Computed values

- rhombohedral AuVTe₂ in R3̄m, rhombohedral, at 15 GPa: PET-MAD-S 1.6 (machine-learned potential) volume 20.3 Å³/atom
- hexagonal PbTe in P6₃/mmc, hexagonal, under uniaxial strain of -2% in the [0001] direction: WC volume 33.7 Å³/atom [measured: unstrained PbTe (Fm-3m): volume 33.61 Å³/atom (298 K, diffraction)]